First-principles data

In4P3As (P3m1, #156), +2.4% axial strain in the [0001] direction by vdW-DF3-opt2 -> V/N 27.0 A^3/atom
Pt5Pd (Cmmm, #65), shear strain of +4.5% between the [001] and [100] directions by r2SCAN meta-GGA (remark: without LO-TO splitting) -> highest-frequency Γ mode without LO–TO splitting 207 1/cm
K2AcLaSe4 (P2/m, #10) by HSE06 hybrid DFT -> calculated lowest direct bandgap 3.202 eV, hole conductivity effective mass (directional harmonic mean) 0.613 m_0
Ba2CuAgCd2S5 (Cm, #8) by SG4 -> m_e* 0.23 m_0
BaZnSi3 (I4mm, #107) by MACE-MPA-0 (machine-learned potential) -> E_f -0.17 eV per atom
Mg2Zn3STe4 (R3m, #160) by MACE-MPA-0 (machine-learned potential) -> V/N 29.5 A^3/atom
Sc2ZrMg (Pmmm, #47) by GGA-PBEsol -> longitudinal acoustic velocity (polycrystalline average) 5.047 km/s, aggregate shear-wave velocity V_S 2.720 km/s, θ_D from elastic constants 318.9 K
Ga3Al2N4P (R3m, #160), (10-10) plane strained biaxially by +1% by optB88-vdW -> electronic DOS in a window of about ±0.2 eV centered on the Fermi energy 0.061 states/eV per atom
B5N3PAs (Imm2, #44) by HSE06 hybrid DFT -> lattice constant a 2.850 Å, unit cell dimension b 2.860 Å, c 20.18 Å, mass per unit volume 4.078 g/cm³, mean nearest-neighbour distance 1.721 Å, minimum first-shell distance around P 1.844 Å
Zn4OS3 (Pmn21) by HSE06 hybrid DFT -> calculated lowest direct bandgap 2.930 eV
Cd2ZnS2Te (P3m1) by PET-OMat-S (machine-learned potential) -> V/N 27.3 A^3/atom
Zr3Mn3Co3SiGe2 (Imm2, #44) by MACE-MPA-0 (machine-learned potential) -> E_f -0.30 eV per atom
PtSi2 (Pnnm, #58) by GGA-PBEsol -> bulk modulus K 166 GPa
AgAl2AsSe2 (I-4m2) by HSE06 hybrid DFT -> m_e* 0.19 m_0
alpha-Rb2Te by GGA-PBEsol -> average electronic part of the relative permittivity 4.093, direction-averaged n(0) 2.023
SbF3 (Cmcm, #63) by TASK -> calculated bandgap 5.18 eV [experimental value: SbF3 (Ama2): optical gap = 4.3 eV (UV-vis-NIR absorption edge)]
MgTi2C (R-3m, #166) by HSE06 hybrid DFT -> V/N 15.1 A^3/atom
ScGe2 (Cmcm, #63), +2.4% axial strain in the [001] direction by GGA-PBEsol (remark: without LO-TO splitting) -> highest-frequency Γ mode without LO–TO splitting 271 1/cm
BaRhAl2 (R-3m, #166) by GGA-PBEsol -> C13 24.72 GPa, C33 92.07 GPa, C44 17.98 GPa, free-carrier plasma energy averaged over all directions 4.976 eV, directionally averaged resistivity–mean free path product 11.64 10⁻¹⁶ Ω m², ρ_0λ within the basal plane 8.753 10⁻¹⁶ Ω m²
GaBr2Cl (P1, #1) by HLE17 -> calculated bandgap 3.29 eV
LaNiGa3 (I-4m2, #119) by rMS-RPBEl -> E_f -0.59 eV per atom
CaGaAlS4 (P4/nbm, #125), lattice fixed to that of SrGaAlS4 by CAM-B3LYP -> calculated lowest direct bandgap 6.662 eV
Au3ZnAl2 (P4/mmm, #123), lattice fixed to that of Ni3ZnAl2 by GAM -> electronic DOS in a window of about ±0.2 eV centered on the Fermi energy 0.182 states/eV per atom
Ba2SrMn2O8 (R-3m, #166), (0001) plane strained biaxially by +0.75% by MACE-MPA-0 (machine-learned potential) -> strain-induced change in total energy 0.612 meV atom⁻¹, mean in-plane stress σ_∥ (positive = tensile) 0.826 GPa